Within DFT (r2SCAN), YCr2Se4 (I41/amd) is found to have a largest atomic moment of 3.30 μB, a magnetisation of 0.52 T, a size of the spin polarisation at Fermi level of 100 % and a lead of parallel spins over the best other order of 24 meV per magnetic atom.

Nb5Co4Ge (Imma) was studied in DFT (r2SCAN), where its largest atomic moment equals 1.69 μB, its magnetisation equals 0.23 T, its size of the spin polarisation at Fermi level equals 2 % and its lead of parallel spins over the best other order equals -7 meV per magnetic atom.

Experimentally, Sr2Mn2O5 (Pbam) has an ordered moment of 3.44 μB (for Mn, at 20 K, by neutron diffraction, on a powder). Sr2Mn2O5 (Pbam) was studied in r2SCAN+U, where its largest atomic moment equals 3.19 μB, its magnetisation equals 0.00 T and its lead of parallel spins over the best other order equals -44 meV per magnetic atom.

Within DFT (r2SCAN), Fe3Co4Sb (P4/mmm) is found to have a largest atomic moment of 3.20 μB, a magnetisation of 1.90 T, a size of the spin polarisation at Fermi level of 22 % and a lead of parallel spins over the best other order of 159.4 meV per magnetic atom.

Within DFT (r2SCAN), Cs2ZnMn2TeF6 (C2221) is found to have a largest atomic moment of 4.21 μB, a magnetisation of 0.00 T and a lead of parallel spins over the best other order of -26 meV per magnetic atom.

BaNi3Se4 (Pc) was studied in DFT (r2SCAN), where its largest atomic moment equals 1.12 μB, its magnetisation equals 0.00 T and its size of the spin polarisation at Fermi level equals 0.00 %.

Experimentally, Fe2Co2B (amorphous) has a saturation magnetisation of 1.499 T. Fe2Co2B (Cmcm) was studied in DFT (r2SCAN), where its largest atomic moment equals 2.98 μB, its magnetisation equals 2.03 T, its size of the spin polarisation at Fermi level equals 54 % and its lead of parallel spins over the best other order equals 7 meV per magnetic atom.

Within DFT (r2SCAN), Mg3Ni3Rh8Ga2 (Pm-3m) is found to have a largest atomic moment of 1.21 μB, a magnetisation of 0.37 T, a size of the spin polarisation at Fermi level of 12 % and a lead of parallel spins over the best other order of 87 meV per magnetic atom.

Within DFT (r2SCAN), Na12Li3Nb4O16 (I-43m) (remark: the magnetic order is undecided) is found to have a largest atomic moment of 0.31 μB, a magnetisation of 0.09 T and a lead of parallel spins over the best other order of -0.2 meV per magnetic atom.

Within r2SCAN+rVV10, FeNbTe2 (Pmna) (remark: the magnetic order is undecided) is found to have a largest atomic moment of 2.52 μB, a magnetisation of 0.26 T, a size of the spin polarisation at Fermi level of 16 % and a lead of parallel spins over the best other order of 0.0 meV per magnetic atom.

Li2NiMn2AlO8 (P212121) was studied in r2SCAN+U, where its largest atomic moment equals 2.65 μB, its magnetisation equals 0.00 T and its lead of parallel spins over the best other order equals -11 meV per magnetic atom.

Within r2SCAN+rVV10, Fe4S3 (Pmma) is found to have a largest atomic moment of 2.99 μB, a magnetisation of 0.00 T and a size of the spin polarisation at Fermi level of 0.00 %.

Within DFT (r2SCAN), Sc3MoN4 (P2/c) is found to have a largest atomic moment of 0.93 μB and a magnetisation of 0.00 T.

When FeGe2 (I4/mcm) is measured, the ordered moment is 1 μB (for Fe, 4.2 K, approximate). FeGe2 (Fm-3m) was studied in DFT (r2SCAN), where its largest atomic moment equals 2.26 μB, its magnetisation equals 0.00 T, its size of the spin polarisation at Fermi level equals 0.00 % and its lead of parallel spins over the best other order equals -62 meV per magnetic atom.

Within r2SCAN+rVV10, Ta2NiO4Se2 (P-1) is found to have a largest atomic moment of 1.30 μB, a magnetisation of 0.00 T and a lead of parallel spins over the best other order of -99 meV per magnetic atom.

Within r2SCAN+rVV10, CuPtMo2S6 (C2221) (remark: the magnetic order is undecided) is found to have a largest atomic moment of 0.34 μB, a magnetisation of 0.03 T, a size of the spin polarisation at Fermi level of 36 % and a lead of parallel spins over the best other order of 1 meV per magnetic atom.

NiHfS3 (R-3) was studied in r2SCAN+rVV10, where its largest atomic moment equals 1.35 μB, its magnetisation equals 0.00 T and its lead of parallel spins over the best other order equals -39 meV per magnetic atom.

La2GdO4 (P63/mmc) was studied in DFT (r2SCAN), where its largest atomic moment equals 6.90 μB, its magnetisation equals 0.00 T and its lead of parallel spins over the best other order equals -35 meV per magnetic atom.

Within r2SCAN+rVV10, Mn2CrSbS6 (Cm) (remark: the magnetic order is undecided) is found to have a largest atomic moment of 3.70 μB, a magnetisation of 0.00 T, a size of the spin polarisation at Fermi level of 0.00 % and a lead of parallel spins over the best other order of -3 meV per magnetic atom.

Y2Mn2Te5 (P-4m2) was studied in r2SCAN+rVV10 (remark: the magnetic order is undecided), where its largest atomic moment equals 4.41 μB, its magnetisation equals 0.05 T and its lead of parallel spins over the best other order equals -89 meV per magnetic atom.

Within DFT (r2SCAN), Ba2HfNbTe6 (P4/mmm) is found to have a largest atomic moment of 0.68 μB, a magnetisation of 0.00 T, a size of the spin polarisation at Fermi level of 0.00 % and a lead of parallel spins over the best other order of -25 meV per magnetic atom.

NbMn2Ga5 (P4/mmm) was studied in DFT (r2SCAN), where its largest atomic moment equals 3.36 μB, its magnetisation equals 0.61 T, its size of the spin polarisation at Fermi level equals 65 % and its lead of parallel spins over the best other order equals 6 meV per magnetic atom.

BiNi2TiO6 (Pnma) was studied in r2SCAN+U+rVV10, where its largest atomic moment equals 1.64 μB, its magnetisation equals 0.00 T and its lead of parallel spins over the best other order equals -1 meV per magnetic atom.

Experimentally, Mn3AgN (Pm-3m) has an ordered moment of 3.1 μB (powder, for Mn, 4.2 K, neutron diffraction). antiperovskite Mn3AgN (Pm-3m) was studied in DFT (r2SCAN), where its largest atomic moment equals 3.30 μB, its magnetisation equals 1.96 T, its size of the spin polarisation at Fermi level equals 19 % and its lead of parallel spins over the best other order equals 12 meV per magnetic atom.

K4Fe3AlO8 (Cc) was studied in r2SCAN+U, where its largest atomic moment equals 3.72 μB, its magnetisation equals 0.00 T and its lead of parallel spins over the best other order equals -150 meV per magnetic atom.

Measurements on Cu2V2O7 (Fdd2) find an ordered moment of 0.93 μB (for Cu, neutron diffraction). Cu2V2O7 (P-1) was studied in r2SCAN+U, where its largest atomic moment equals 0.72 μB, its magnetisation equals 0.00 T and its lead of parallel spins over the best other order equals -4 meV per magnetic atom.

Within r2SCAN+U, CuMgMnGaO4 (I-4) (remark: the magnetic order is undecided) is found to have a largest atomic moment of 4.06 μB, a magnetisation of 0.00 T and a lead of parallel spins over the best other order of -0.4 meV per magnetic atom.

Within DFT (r2SCAN), Mn3InAl5 (P4/nmm) is found to have a largest atomic moment of 3.30 μB, a magnetisation of 0.00 T, a size of the spin polarisation at Fermi level of 0.00 % and a lead of parallel spins over the best other order of -43 meV per magnetic atom.

Within r2SCAN+rVV10, TiPt3Sb5 (P21/c) (remark: the magnetic order is undecided) is found to have a largest atomic moment of 0.46 μB, a magnetisation of 0.00 T, a size of the spin polarisation at Fermi level of 0.00 % and a lead of parallel spins over the best other order of -1 meV per magnetic atom.

LaAuRuO4 (P2/c) was studied in DFT (r2SCAN), where its largest atomic moment equals 1.00 μB, its magnetisation equals 0.00 T, its size of the spin polarisation at Fermi level equals 0.00 % and its lead of parallel spins over the best other order equals -66 meV per magnetic atom.

MgMnTa2Se6 (P3) was studied in r2SCAN+rVV10 (remark: the magnetic order is undecided), where its largest atomic moment equals 4.37 μB, its magnetisation equals 0.03 T, its size of the spin polarisation at Fermi level equals 11 % and its lead of parallel spins over the best other order equals -22 meV per magnetic atom.

Within DFT (r2SCAN), Sc5MgSi (Cm) (remark: the magnetic order is undecided) is found to have a largest atomic moment of 0.43 μB, a magnetisation of 0.17 T, a size of the spin polarisation at Fermi level of 9 % and a lead of parallel spins over the best other order of -2 meV per magnetic atom.